We ran PET-OMAD-S (machine-learned potential) on ZnInAsS (R3m, #160) and found that its cell volume per atom is 24.0 A^3/atom.
We ran PET-OMat-S (machine-learned potential) on elpasolite K2LiAlH6 (biaxial ε_∥ = +0.8%, (001) plane) and found that its cell volume per atom is 12.1 A^3/atom.
When LiO2Cl (Cmcm) (at 1 GPa) is calculated with rVV10, the cell volume per atom is 13.4 A^3/atom. When LiO2Cl (P42/ncm) at ambient pressure is measured, the volume is 14.35 Å³/atom (293 K, diffraction).
When CdI2-type nickel(IV) oxide is calculated with PET-MAD-S 1.6+D3(BJ) (machine-learned potential), the cell volume per atom is 9.9 A^3/atom.
We ran PET-OMat-S (machine-learned potential) on L12 Pt3Ag and found that its cell volume per atom is 16.0 A^3/atom. When it is measured, the volume is 14.83 Å³/atom (diffraction).
We ran optPBE-vdW on PdAl2 (Fm-3m, #225) (biaxial ε_∥ = +1.2%, (001) plane) and found that its cell volume per atom is 17.8 A^3/atom.
When double perovskite Ba2ScNbO6 (at a pressure of 4 GPa) is calculated with PET-OMat-S (machine-learned potential), the cell volume per atom is 14.1 A^3/atom.
We ran PET-OMat-S (machine-learned potential) on ordered GeS0.25Se0.5Te0.25 (Cmmm, #65) and found that its cell volume per atom is 23.1 A^3/atom.
We ran B3LYP on Sr6SnPbNF (F-43m, #216) and found that its cell volume per atom is 29.6 A^3/atom.
When PbSi2Ge3 (P3m1, #156) is calculated with PET-OMAD-S (machine-learned potential), the cell volume per atom is 24.3 A^3/atom.
We ran HISS on FeZn3Te4 (P-42m, #111) and found that its cell volume per atom is 28.9 A^3/atom.
When Mg2Cd4S3Se3 (P2/m, #10) is calculated with PBEsol, the cell volume per atom is 20.4 A^3/atom.